First-principles data

* Al (Fm-3m), (001) surface, 16.1 Å film: PBEsol work function Φ 4.21 eV [experiment: work function 4.41 eV (fcc, (001) face)]
* YTiGe(100) surface (No. 129), 8.0-Å-thick slab: LDA work function Φ 3.61 eV
* FePS3 (iron thiophosphate) (No. 12), 2D form, 2 layers thick: rev-vdW-DF2 work function Φ 5.44 eV [experiment: FePS3 (layered van der Waals crystal, C2/m): work function 4.9 eV ((001) face, UPS)]
* B2 MgRh(110) surface, 13.1-Å-thick slab: PBEsol work function Φ 4.31 eV
* MgAg3, thin film exposing the (100) face, ~8 Å thick: LDA work function Φ 4.37 eV
* Ir2Pd2GeSi(11-20) surface (No. 156), 8.2-Å-thick slab: LDA work function Φ 5.02 eV
* NbSSe (No. 6), 2D form, 2 layers thick: PBE+rVV10L work function Φ 5.85 eV
* D022 zirconium trialuminide(100) surface, 4.0-Å-thick slab: r2SCAN work function Φ 4.00 eV [experiment: ZrAl3 (phase not stated): work function 3.31 eV (1400 K, approximate)]
* Ti2NBr(11-20) surface (No. 187), 6.2-Å-thick slab: PBE work function Φ 3.47 eV
* HfTe2 (hafnium(IV) telluride) (No. 164), 2D form, 4 layers thick: LDA work function Φ 5.04 eV
* LiFeAs (lithium iron arsenide) (No. 129), (100) face, 5.7-Å-thick slab: PBEsol work function Φ 4.08 eV
* Na2SeO(110) surface (No. 123), 6.2-Å-thick slab: PBE work function Φ 4.32 eV